Computed values

- PdPt3Ge2Si2 in Pm, on the lattice of PdNi3Ge2Si2: PBE ⟨dNN⟩ 2.408 angstrom, mean first-shell distance at the Pt site 2.578 angstrom
- InLi2Pb in Fm-3m: r2SCAN mean atomic volume 20.7 Å³ per atom
- β-quartz germanium dioxide: PBEsol calculated min. direct gap 3.265 eV; vs experiment: GeO2 (rutile, P42/mnm): band gap 4.68 eV (10 K, optical absorption)
- C3CrTa2 in Immm, (001) biaxial strain, ε = +1%: PBE net spin moment 0.37 μB per atom
- ordered Ta0.5Nb0.5Cr2 in F-43m, (001) biaxial strain, ε = -1%: PBEsol mean atomic volume 13.3 Å³ per atom
- CdMnTe2 in R3m, at 2 GPa: PBEsol (remark: not the ground state) relative volume variation -4.220 %
- ordered In0.25Ga0.75Se in P3m1: PET-OMat-S+D3(BJ) (machine-learned potential) G_VRH 17.80 GPa, Young's modulus E in the Hill approximation 44.60 GPa, C11 83.52 GPa, C12 24.23 GPa, C13 10.78 GPa, C33 37.44 GPa
- ordered Hf0.5Zr0.5Cl3 in P312, at 3 GPa: LDA mean atomic volume 20.6 Å³ per atom
- Cd4SSnTe4 in R3m, fixed SnGe4STe4 cell: LDA D(E) averaged from about 0.2 eV below to about 0.2 eV above EF 0.225 states/eV per atom
- CRb2SV in P-6m2: PBEsol D(E) averaged from about 0.2 eV below to about 0.2 eV above EF 0.614 states/eV per atom, spin polarization ratio near the Fermi energy 55.60 %, largest atomic spin magnetic moment 1.100 Bohr magnetons
- HNaO7P2Zn in P-1, uniaxial strain ∥ [100]: +3%, transverse dimensions constant: SevenNet-l3i5 (machine-learned potential) strain energy 2.520 meV per atom, uniaxial stress σ (positive in tension) 2.058 GPa
- AgSb2Au in Cmmm: MS2 D(E) averaged from about 0.2 eV below to about 0.2 eV above EF 0.389 states/eV per atom, ⟨vF⟩ 12.29 10⁵ m/s
- iron in Fm-3m: PBE (remark: doubtful) C44 242.1 GPa, Voigt-Reuss-Hill Poisson ratio ν_VRH 0.247, polycrystalline P-wave velocity 7.609 km s⁻¹, S-wave velocity of the polycrystalline material 4.409 km s⁻¹, Debye characteristic temperature from elastic data 668.4 K; vs experiment: Fe (Im-3m): Poisson's ratio 0.28 (welded), transverse speed of sound 3220 m/s; Fe (phase not stated): longitudinal speed of sound 5950 m/s (polycrystal, 293 K, isotropic, unbounded solid), Debye temperature 453 K (32 to 95 K, calorimetric, heat capacity Debye fit)
- MoReTe4 in P-6m2, at 4.5 GPa: PBE+D3(BJ) D(E) averaged from about 0.2 eV below to about 0.2 eV above EF 0.555 states/eV per atom, largest atomic spin magnetic moment 0.000 Bohr magnetons
- Br2ClCsPb in P4/mmm, (110) biaxial strain, ε = -2%: PET-MAD-S 1.6 (machine-learned potential) lowest optical phonon frequency at Γ (imaginary shown as negative) -32.86 1/cm
- ordered AlP0.5As0.5 in P-4m2, +4.5% shear, axes [001] and [110]: PBE lowest optical phonon frequency at Γ (imaginary shown as negative) 86.98 1/cm, mean clamped-ion dielectric constant 8.879